DFT results

| Formula | Space group | Case | Method | Remark | Result | experiment |
|---|---|---|---|---|---|---|
| trigonal Se | P3$_{1}$21 | - | LDA | - | mean atomic volume 22.8 Å³ per atom | volume 27.26 Å³/atom (diffraction) |
| MoSTe | - | phosphorus atom occupying a sulfur lattice site ($\mathrm{P_{S}}$) in a sheet, P doping level: 25% | GGA-PBEsol | doubtful | WF 4.40 eV | - |